Q: What does PET-OMat-S (machine-learned potential) give for Pb₂CoSbO₆ (space group Fm-3m)?
A: The volume per atom is 13.0 Å³/atom.

Q: What does DFT-HSE06 give for ordered Hf₀.₇₅Ti₀.₂₅O₂ (space group R-3m) (at 12 GPa)?
A: The volume per atom is 9.8 Å³/atom.

Task: estimate the SCAN+rVV10 result for NbOBr₂ (space group C2/m).
Answer: volume per atom 22.7 Å³/atom

Task: estimate the MACE-MPA-0 (machine-learned potential) result for FeRh₄Zn₂Sn (space group P4/mmm).
Answer: volume per atom 14.5 Å³/atom

Task: estimate the PET-OMat-S+D3(BJ) (machine-learned potential) result for C₁₀H₆S₂ (space group P-1) (at 1.5 GPa).
Answer: volume per atom 10.2 Å³/atom
In the lab, C10H6S2 (P-1) at ambient pressure shows a volume of 11.80 Å³/atom (298 K, diffraction).

Q: What does DFT-r2SCAN give for Sc₂Fe₂CSn₂ (space group C2/m) (ferromagnetic (010) sheets with alternating magnetization)?
A: The volume per atom is 17.4 Å³/atom.

Q: What does DFT-HSE06 give for ordered MgTiIrIn₀.₅Al₀.₅ (space group P-4m2)?
A: The volume per atom is 15.6 Å³/atom.

Q: What does DFT-PBEsol give for Hg3Cd2Te5 (space group R-3m)?
A: The volume per atom is 27.2 Å³/atom.

Task: estimate the DFT-PBEsol result for RhBiSe (space group P2₁3) (at 6 GPa).
Answer: volume per atom 19.7 Å³/atom

Q: What does DFT-r2SCAN give for GeBi₂Te₄ (space group I-4m2)?
A: The volume per atom is 33.6 Å³/atom.
As measured, GeBi2Te4 (R-3m) has a volume of 29.61 Å³/atom (diffraction).

Task: estimate the DFT-HSE06 result for NaUS₄ (space group R-3m).
Answer: volume per atom 23.1 Å³/atom

Q: What does DFT-PBEsol give for WFeNi₆ (space group P4/mmm) (at 2.5 GPa)?
A: The volume per atom is 11.0 Å³/atom.